L12 CoPd3; r²SCAN+rVV10 (remark: doubtful); ⟨v_F⟩: 2.304 10⁵ m/s
HfZrMo2N4 [P2/m]; PET-MAD-S 1.6 (machine-learned potential) (remark: without LO-TO splitting); highest-frequency Γ mode without LO–TO splitting: 563 cm-1
HgIn4P4Se [R3m]; GGA-PBEsol; formation enthalpy: -0.21 eV per atom
VMnIrNi [Pmmm], -2% uniaxial strain along [100]; WC (remark: doubtful); magnetic moment per atom: 0.42 μB/atom
orthorhombic SrPd2Pt2Ag [Imm2]; HISS; mean atomic volume: 18.5 Å3/atom
PtCoO2 delafossite, -1.2% equibiaxial strain in (0001); r²SCAN; elastic strain energy: 4.676 meV/atom; mean in-plane stress (negative in compression): -6.249 GPa
rhombohedral Zn2HfSiO6 [R3]; r²SCAN+D3(BJ)-ATM; lowest zone-center optical phonon frequency (negative if imaginary): 72.63 cm-1; average ε_∞: 4.140; isotropically averaged refractive index n(λ → ∞): 2.035; birefringence n_∥ − n_⊥ relative to the optic axis: -0.032
L1₂-ordered Pd3Ag, -2.25% equibiaxial strain in (001); r²SCAN (remark: doubtful); ⟨v_F⟩: 3.120 10⁵ m/s; elastic strain energy: 8.437 meV/atom
BaMgPH [P63mc], -3% biaxial strain in the (0001) plane, other dimensions held; GGA-PBEsol; elastic strain energy: 16.86 meV/atom; mean in-plane stress (negative in compression): -4.201 GPa
tetragonal NaLaYAg [P4mm]; r²SCAN (remark: doubtful); ⟨v_F⟩: 2.711 10⁵ m/s
tetragonal MgNbSb [P4/nmm]; r²SCAN; out-of-plane (c-axis) ρλ product: 54.16 10⁻¹⁶ Ω m²
tetragonal Nb2S [P4/nmm], uniaxially strained by +3% along [110]; PBEsol+DMFT; long-time d-shell moment in the paramagnet (maximum over sites): 0.104 μB; largest equal-time local magnetic moment of any d shell: 1.712 μB; quasiparticle mass renormalisation: 1.116
tetragonal YTi5Al4 [P4/mmm]; r²SCAN+D3(BJ)-ATM; near-Fermi-level density of states (DOS, window half-width ≈ 0.2 eV): 0.910 states/eV per atom
tetragonal SrAuAl3 [I4mm]; r²SCAN; near-Fermi-level density of states (DOS, window half-width ≈ 0.2 eV): 0.352 states/eV per atom; direction-averaged ω_p: 5.437 eV; basal-plane Drude plasma energy ħω_p: 5.479 eV; ρ × λ (directional average): 14.10 10⁻¹⁶ Ω m²; (ρλ)_ab: 13.37 10⁻¹⁶ Ω m²; out-of-plane (c-axis) ρλ product: 15.82 10⁻¹⁶ Ω m²
tetragonal NaErO2 [I41/amd]; SevenNet-l3i5 (machine-learned potential); mean atomic volume: 13.5 Å3/atom [observed: NaErO2 (C2/c): volume = 13.45 Å³/atom (diffraction)]
tetragonal Mg4RhNi [P4/mmm]; r²SCAN; direction-averaged ω_p: 5.251 eV; basal-plane Drude plasma energy ħω_p: 4.943 eV; free-carrier plasma energy in the c direction: 5.818 eV; ρ × λ (directional average): 12.72 10⁻¹⁶ Ω m²; (ρλ)_ab: 12.87 10⁻¹⁶ Ω m²; out-of-plane (c-axis) ρλ product: 12.44 10⁻¹⁶ Ω m²
CsLiSeO4 [F-43m]; GGA-PBEsol; mean atomic volume: 19.3 Å3/atom
monoclinic Li2CdSnSe2Te2 [C2], in the unit cell of Li2CdGeSe2Te2; GGA-PBEsol (remark: doubtful); static ε_r: 10.9
BaIrF6 [R-3m], -0.75% biaxial strain in the (11-20) plane; SevenNet-l3i5 (machine-learned potential) (remark: without LO-TO splitting); highest-frequency Γ mode without LO–TO splitting: 579 cm-1
tetragonal Co2Pt2IrAl [P4mm]; r²SCAN; lowest zone-center optical phonon frequency (negative if imaginary): 75.48 cm-1
Hf4C3O [Cmmm]; PET-OMAD-S (machine-learned potential); G_H: 150.4 GPa; VRH Young's modulus: 370.2 GPa; ν_H: 0.231; isotropic aggregate V_P: 5.708 km s⁻¹; isotropic aggregate V_S: 3.377 km s⁻¹; Debye characteristic temperature from elastic data: 485.7 K
orthorhombic Li2Ga [Cmcm], uniaxially strained by +1% along [010]; PET-MAD-S 1.6 (machine-learned potential); lowest zone-center optical phonon frequency (negative if imaginary): 78.69 cm-1
tetragonal Pt4Pd6LiCu [I4/mmm]; HSE; mean atomic volume: 14.4 Å3/atom
Ga2Al2TeS3Se2 [P1]; r²SCAN (remark: doubtful); electron band mass: 0.28 m0
rhombohedral NaLuPo2 [R-3m]; vdW-DF-C09; elastic stiffness c13: 19.26 GPa; elastic stiffness c33: 43.92 GPa; elastic stiffness c44: 21.27 GPa; ν_H: 0.239; isotropic aggregate V_P: 2.725 km s⁻¹; isotropic aggregate V_S: 1.596 km s⁻¹
orthorhombic ordered Ga0.8Al0.2P0.8Sb0.2 [Imm2], -2% equibiaxial strain in (001); B1WC; computed E_g (direct): 1.487 eV
trigonal Cd3Zn3S2Se4 [P3m1]; B3LYP; computed electronic band gap: 1.91 eV
KAg2Cu3P2 [R-3m]; HSE; near-Fermi-level density of states (DOS, window half-width ≈ 0.2 eV): 0.024 states/eV per atom
orthorhombic VClBr3 [Pmn21], under 3 GPa pressure; r²SCAN+rVV10; largest single-site spin moment (m_max): 0.978 μB
Ca4Co [Pm-3m]; HISS; mean atomic volume: 34.2 Å3/atom
rhombohedral ordered Cd0.2Zn0.8S0.6Te0.4 [R3m], under 4 GPa pressure; MACE-MPA-0 (machine-learned potential) (remark: without LO-TO splitting); highest-frequency Γ mode without LO–TO splitting: 325 cm-1
MgCu2SnTe4 [I-4]; HSE; computed E_g (direct): 0.782 eV; directionally averaged hole effective mass (harmonic mean): 0.207 m0